Compound & Space group & System & observed & Functional & Remark & Result \\
\hline
tetragonal SrCaZr$_2$O$_6$ & P4/mmm, no. 123 & - & - & LAK & doubtful: it includes the strain energy of another functional's geometry & formation energy -3.54 eV per atom \\
orthorhombic ordered W$_{0.5}$Mo$_{0.5}$N & Pmm2, no. 25 & uniaxially strained by +2% along [100], zero transverse strain & - & revTPSS & doubtful: the average over energy may be far from the value at the Fermi level itself, and can even change the other way & density of states within about 0.2 eV of the Fermi level 0.541 states/eV per atom \\
cubic BiTiO$_3$ & Pm$\bar{3}$m, no. 221 & - & - & PBEsol & - & calculated band gap 0.00 eV \\
rhombohedral RbCd$_4$As$_3$ & R$\bar{3}$m, no. 166 & (0001) biaxial strain, ε = -1% & unstrained RbCd4As3 (R-3m): a = 4.475, c = 36.946 Å (200 K, diffraction) & PBE & - & lattice constant a 4.516 Å; lattice constant c 37.89 Å; density 5.658 g/cm³; mean distance to the nearest neighbour 2.817 Å; shortest distance from As to its first shell of neighbours 2.679 Å; longest distance from As to its first shell of neighbours 3.262 Å \\